DFT results

cation-codoped polar orthorhombic ZrO2 containing Sc (6.25% of cation sites) and Ta (6.25% of cation sites) (stress-free, one quasi-random Zr28Sc2Ta2O64 cell) was studied in r2SCAN+rVV10 (remark: not checked against measurements), where its lattice constant a equals 5.258 Å, its lattice constant b equals 5.044 Å and its lattice constant c equals 5.070 Å.

a (001) superlattice of perovskite SrTiO3 and BaZrO3 (1 and 1 cation planes in turn, stress-free, space group Pc, pseudocubic axes a ≤ b) was studied in LDA (remark: not checked against measurements), where its lattice constant a equals 4.009 Å, its lattice constant b equals 4.009 Å, its lattice constant c equals 4.011 Å, its volume per formula unit equals 64.45 Å³, its mean bond angle at the anions that join octahedra equals 166.3 degrees and its largest deviation of a cell angle from 90° equals 0.2 degrees.

NbAu2 (space group P6/mmm) was studied in GGA-PBEsol (remark: the lattice has imaginary phonons at 295 K in one or more functionals), where its lattice constant a equals 4.621 Å and its lattice constant c equals 2.729 Å. Experiment gives it a = 4.61, c = 2.72 Å (diffraction).

Within r²SCAN, wurtzite AlN containing 16.7 at.% lanthanum relative to total cations ((0001) film at +1% biaxial strain, one quasi-random Al40La8N48 cell) (remark: not checked against measurements) is found to have a lattice constant a of 3.283 Å and a lattice constant c of 5.165 Å.

polar orthorhombic ZrO2 (space group 29) with cation-site Ba at 6.25% and compensating O vacancies on 3.12% of the O sublattice (stress-free, one quasi-random Zr30Ba2O62 cell) was studied in r2SCAN+rVV10 (remark: not checked against measurements), where its lattice constant a equals 5.315 Å, its lattice constant b equals 5.056 Å and its lattice constant c equals 5.144 Å.

Within GGA-PBEsol, wurtzite AlN with La on 33.3% of the cation sites ((0001) film at +2% biaxial strain, one quasi-random Al32La16N48 cell) (remark: not checked against measurements) is found to have a lattice constant a of 3.444 Å and a lattice constant c of 5.292 Å.

polar orthorhombic HfO2 (space group 29) with cation-site La at 6.25% and compensating O vacancies on 1.56% of the O sublattice ((111) film at -3% biaxial strain, one quasi-random Hf30La2O63 cell) was studied in GGA-PBEsol (remark: not checked against measurements), where its lattice constant a equals 5.194 Å, its lattice constant b equals 5.006 Å and its lattice constant c equals 5.068 Å.

Within HSE, polar orthorhombic ZrO2 (space group 29) with cation-site Sc at 6.25% and compensating O vacancies on 1.56% of the O sublattice (stress-free, one quasi-random Zr30Sc2O63 cell) (remark: not checked against measurements) is found to have a lattice constant a of 5.258 Å, a lattice constant b of 5.057 Å and a lattice constant c of 5.093 Å.

magnesium- and titanium-codoped wurtzite AlN, with 16.7% and 16.7% of cation sites occupied, respectively ((0001) film at 0% biaxial strain, one quasi-random Al32Mg8Ti8N48 cell) was studied in LDA (remark: not checked against measurements), where its lattice constant a equals 3.168 Å and its lattice constant c equals 4.959 Å.

Within r²SCAN, niobium (space group Im-3m) is found to have a lattice constant a of 3.304 Å. When it is measured, a = 3.302 Å.

Within GGA-PBEsol, wurtzite GaN with Sb on 4.17% of the cation sites (stress-free, one quasi-random Ga46Sb2N48 cell) (remark: not checked against measurements) is found to have a lattice constant a of 3.199 Å and a lattice constant c of 5.231 Å.

Within r2SCAN+rVV10, wurtzite AlN with Zn on 8.33% of the cation sites and Hf on 8.33% of the cation sites (stress-free, one quasi-random Al40Zn4Hf4N48 cell) (remark: not checked against measurements) is found to have a lattice constant a of 3.162 Å and a lattice constant c of 5.007 Å.

the Ruddlesden-Popper phase Sr5Ti4O13 ((001) film at +3% biaxial strain, space group Cmc21, the ideal Ruddlesden-Popper cell's axes a ≤ b) was studied in LDA (remark: not checked against measurements), where its lattice constant a equals 3.963 Å, its lattice constant b equals 3.963 Å, its lattice constant c equals 34.694 Å, its volume per formula unit equals 272.49 Å³ and its mean bond angle at the anions that join octahedra equals 169.2 degrees.

Nd-doped layered hexagonal AlN (25% of cation sites, layers held flat) (stress-free, one quasi-random Al36Nd12N48 cell) was studied in GGA-PBEsol (remark: not checked against measurements), where its lattice constant a equals 3.544 Å and its lattice constant c equals 4.430 Å.

zinc blende Al0.75Sc0.25N co-doped with 2.08% Ca and 2.08% Zr on the cation sites (stress-free, one quasi-random Al34Sc12ZrCaN48 cell) was studied in GGA-PBEsol (remark: not checked against measurements), where its lattice constant a equals 4.524 Å.

BaZrO3 perovskite ((111) film at +2% biaxial strain, space group R-3c, pseudocubic axes a ≤ b ≤ c) was studied in GGA-PBEsol (remark: not checked against measurements), where its lattice constant a equals 4.214 Å, its lattice constant b equals 4.214 Å, its lattice constant c equals 4.214 Å, its volume per formula unit equals 74.75 Å³, its mean bond angle at the anions that join octahedra equals 172.1 degrees and its largest deviation of a cell angle from 90° equals 1.3 degrees.

lithium- and indium-codoped wurtzite ZnO, with 4.17% and 4.17% of cation sites occupied, respectively (stress-free, one quasi-random Zn44Li2In2O48 cell) was studied in r2SCAN+rVV10 (remark: not checked against measurements), where its lattice constant a equals 3.237 Å and its lattice constant c equals 5.196 Å.

Within r2SCAN+rVV10, wurtzite AlN containing 33.3 at.% yttrium relative to total cations ((0001) film at +2% biaxial strain, one quasi-random Al32Y16N48 cell) (remark: not checked against measurements) is found to have a lattice constant a of 3.413 Å and a lattice constant c of 5.059 Å.

perovskite SrTiO3 ((001) film at -0.5% biaxial strain, space group Cm, pseudocubic axes a ≤ b) was studied in GGA-PBEsol (remark: not checked against measurements; its symmetry isn't settled), where its lattice constant a equals 3.873 Å, its lattice constant b equals 3.873 Å, its lattice constant c equals 3.918 Å, its volume per formula unit equals 58.77 Å³ and its mean bond angle at the anions that join octahedra equals 171.4 degrees.

Gd-doped layered hexagonal GaN (25% of cation sites, layers held flat) (stress-free, one quasi-random Ga36Gd12N48 cell) was studied in r²SCAN (remark: not checked against measurements), where its lattice constant a equals 3.485 Å and its lattice constant c equals 4.899 Å.

wurtzite AlN with Y on 16.7% of the cation sites ((0001) film at 0% biaxial strain, one quasi-random Al40Y8N48 cell) was studied in r²SCAN (remark: not checked against measurements), where its lattice constant a equals 3.228 Å and its lattice constant c equals 5.084 Å.

La-doped layered hexagonal GaN (8.33% of cation sites, layers held flat) (clamped to the wurtzite phase's (0001) plane at +1% biaxial strain, one quasi-random Ga44La4N48 cell) was studied in GGA-PBEsol (remark: not checked against measurements), where its lattice constant a equals 3.285 Å and its lattice constant c equals 5.144 Å.

Within r2SCAN+rVV10, rock salt GaN with Zn on 4.17% of the cation sites and Nb on 2.08% of the cation sites (stress-free, one quasi-random Ga45Zn2NbN48 cell) (remark: not checked against measurements) is found to have a lattice constant a of 4.222 Å.

Within GGA-PBEsol, rocksalt-structured GaN with 12.5% of its cation sites taken by Mg and 12.5% by Hf (stress-free, one quasi-random Ga36Mg6Hf6N48 cell) (remark: not checked against measurements) is found to have a lattice constant a of 4.288 Å.

Within r2SCAN+rVV10, Al0.75Sc0.25N in the layered hexagonal phase constrained flat, with anion-site O at 12.5% and compensating cation vacancies at 4.17% of cation sites (stress-free, one quasi-random Al34Sc12N42O6 cell) (remark: not checked against measurements) is found to have a lattice constant a of 3.402 Å and a lattice constant c of 4.217 Å.

Within r2SCAN+rVV10, zinc blende Al0.75Sc0.25N co-doped with 2.08% Zn and 2.08% Si on the cation sites (stress-free, one quasi-random Al34Sc12SiZnN48 cell) (remark: not checked against measurements) is found to have a lattice constant a of 4.489 Å.

vacancy-compensated Zn-doped wurtzite Al0.75Sc0.25N (Zn on 6.25% of cation sites, vacancies on 2.08% of N sites) (stress-free, one quasi-random Al33Sc12Zn3N47 cell) was studied in r²SCAN (remark: not checked against measurements), where its lattice constant a equals 3.239 Å and its lattice constant c equals 5.046 Å.

Within r²SCAN, B-doped layered hexagonal Al0.67Sc0.33N (16.7% of cation sites, layers held flat) (stress-free, one quasi-random Al24Sc16B8N48 cell) (remark: not checked against measurements) is found to have a lattice constant a of 3.294 Å and a lattice constant c of 4.646 Å.

Within GGA-PBEsol, polar orthorhombic Hf0.5Zr0.5O2 (space group 29) with cation-site Gd at 6.25% and compensating O vacancies on 1.56% of the O sublattice ((111) film at +2% biaxial strain, one quasi-random Hf15Zr15Gd2O63 cell) (remark: not checked against measurements) is found to have a lattice constant a of 5.298 Å, a lattice constant b of 5.097 Å and a lattice constant c of 5.120 Å.

TiO2:Y (rutile, 2 Y_Ti + 1 V_O in 8 f.u.) (lowest arrangement found, (101) film clamped to the lattice of IrO2, space group P1, the ideal rutile cell's axes) was studied in GGA-PBEsol (remark: not checked against measurements; the rutile cell is partly reconstructed), where its lattice constant a equals 4.663 Å, its lattice constant b equals 4.481 Å, its lattice constant c equals 3.211 Å, its volume per formula unit equals 33.19 Å³ and its largest deviation of a cell angle from 90° equals 7.4 degrees.

(Bi, Li) co-doped SrTiO3 perovskite (1 Bi and 1 Li on Sr sites per 8 f.u.) (lowest arrangement found, stress-free, space group P4mm, pseudocubic axes a ≤ b ≤ c) was studied in GGA-PBEsol (remark: not checked against measurements), where its lattice constant a equals 3.874 Å, its lattice constant b equals 3.874 Å, its lattice constant c equals 3.961 Å, its volume per formula unit equals 59.44 Å³ and its mean bond angle at the anions that join octahedra equals 167.2 degrees.

cation-codoped polar orthorhombic Hf0.5Zr0.5O2 containing Sc (12.5% of cation sites) and Ta (12.5% of cation sites) (stress-free, one quasi-random Hf12Zr12Sc4Ta4O64 cell) was studied in LDA (remark: not checked against measurements), where its lattice constant a equals 5.175 Å, its lattice constant b equals 4.967 Å and its lattice constant c equals 4.991 Å.